First-principles data

B2 FeSi | DFT-PBE | avg. Fermi velocity v_F: 2.018 10⁵ m/s
hexagonal ordered CdS₀.₅Se₀.₅ in P6̄m2, #187, -1.2% biaxial strain in the (0001) plane | DFT-r2SCAN | volume per atom: 22 A^3/atom
4H-SiC in P63mc, +1.5% biaxial strain in the (0001) plane, other dimensions held | non-SCC DFTB (tight binding) (remark: without LO-TO splitting) | highest phonon wavenumber at q = 0 (without LO–TO splitting): 765 cm^-1; vs experiment: unstrained SiC (3C (zinc blende), F-43m): highest zone-centre phonon 797.5 cm⁻¹ (292 K, FTIR reflectance)
Al4PSb3 in Pmm2, +2% biaxial strain in the (001) plane, other dimensions held | revPBE+D3 (remark: doubtful) | orientationally averaged effective hole mass (harmonic average): 0.361 m0